In the lab, Cs2AgBiCl6 (Fm-3m) shows a C44 of 8.55 GPa (single crystal, 293 K, Brillouin light scattering). HSEsol gives Cs2AgBiCl6 double perovskite an elastic constant C33 of 47.2 GPa, an elastic constant C44 of 8.2 GPa and an elastic constant C66 of 8.2 GPa.
As measured, Ba4Ge3S9Cl2 (P63) has a volume of 27.96 Å³/atom (293 K, diffraction). r²SCAN+D3 predicts that Ba4Ge3S9Cl2 (P63) has a volume of 27.9 Å³/atom.
When Zr (P63/mmc) is measured, the longitudinal speed of sound is 4.65 km/s (polycrystal, 293 K), the transverse speed of sound is 2.3 km/s and the Debye temperature is 292 K (0 K, calorimetric, low-temperature limit). LAK predicts that alpha-Zr (P63/mmc, #194) has a longitudinal speed of sound of 5.04 km/s, a transverse speed of sound of 2.79 km/s and a Debye temperature of 316 K.
As measured, BaB6 (Pm-3m) has a = 4.289 Å (cubic). r²SCANh gives BaB6 (Pm-3m, #221) a lattice constant a of 4.264 Å.